Calculated properties

According to r²SCAN, Pb substituting for In (next to 2 P and 2 Sb) in In5P2AsSb2 in I-4m2 (1 in 25) (remark: doubtful: the k-mesh, or the interpolation on it, may be too coarse) has an average bond length at the dopant site (4 nearest neighbors) of 2.834 Å. At the HSE06 level, the point defect Fe_{Mg} in chalcopyrite MgSiAs2 (site fraction 1/10) shows a calculated maximum bandgap in the neighbourhood of the Fermi energy of 1.664 eV, a calculated gap between the highest occupied and lowest unoccupied levels of 1.664 eV, a net spin magnetization integrated over the cell of 4 μB and a highest spin moment of any atom of 3.553 μB. As measured, undoped MgSiAs2 (I-42d) has a band gap of 1.83 eV. According to EV93, a 2D form of ScGeBiTe4 in R3m (1-layer slab) has a hole effective mass (harmonic mean over directions) of 0.412 mₑ. At the BEEF-vdW level, ZrCu2Ga in Fm-3m shows a density of states within about 0.4 eV of the Fermi energy of 0.319 states/eV per atom. According to HSE06, the (11-20) surface of BaReF6 in R-3m (3.7 Å film) has a highest spin moment of any atom of 1.802 μB. According to LDA, the MgZr2Mo (110) surface in P4/mmm (t_film = 7.2 Å) has a density of states within about 0.2 eV of the Fermi energy of 1.145 states/eV per atom. According to r²SCAN, Pt substituting for Pd (10-fold site) in Pd2GeSi in P4mm (1 in 16) has a lattice parameter along the a axis of 3.444 Å, a cell parameter along the c axis of 5.054 Å, an average bond length at the dopant site (10 nearest neighbors) of 2.728 Å and a lattice volume change on a per-atom basis of 0.173 %. According to r2SCAN+D3(BJ)-ATM, Mg2CdSc6In3 in C2/m has a heat of formation of -0.40 eV per atom. According to HSE06, the Hf2Ti2BiSb (100) surface in I4mm (t_film = 4.0 Å) has a density of states within about 0.2 eV of the Fermi energy of 0.488 states/eV per atom. At the r2SCAN+SOC level, BaPtGe3 in I4mm shows a density of states within about 0.2 eV of the Fermi energy of 0.335 states/eV per atom. At the HSE06 level, Cu4LaSb3O4S2Se2 in I4mm shows a heat of formation of -1.06 eV per atom. At the r²SCAN level, the BaVS3 (010) surface in Cmc2_1 (t_film = 11.4 Å) (remark: doubtful: this method may have relaxed the cell to another structure than the given one) shows a surface energy per unit area of 0.35 J m-2. According to GGA-PBEsol, a thin film exposing the (110) face of Ti2FeIn (thickness t ≈ 8 Å (ordered-cell indices), Cd substitution at the outermost In sites) has a density of states within about 0.2 eV of the Fermi energy of 0.882 states/eV per atom. At the GGA-PBEsol level, the point defect Al_{B} (4-fold site) in KB3H8 in P2_1/m (site fraction 1/12) shows a calculated maximum bandgap in the neighbourhood of the Fermi energy of 5.471 eV and a calculated gap between the highest occupied and lowest unoccupied levels of 5.471 eV. At the r²SCAN level, the point defect Vac_{Ti}× (site 2 of 2) in ordered Hf0.2Ti0.8C in I4/mmm (supercell size: 50 atoms, reference: pure elements) (remark: doubtful: the cell's symmetry or starting geometry may have kept it from a lower structure) shows a ΔEf of 9.38 eV. At the GGA-PBEsol level, CuPtSb in Cmce shows a density of states within about 0.4 eV of the Fermi energy of 0.376 states/eV per atom, a shear modulus (VRH average) of 42.23 GPa, a Young's modulus (Voigt–Reuss–Hill average) of 115.5 GPa, a Voigt-Reuss-Hill Poisson ratio ν_VRH of 0.367, a polycrystalline P-wave velocity of 4.065 km/s and an aggregate shear-wave velocity VS of 1.862 km/s.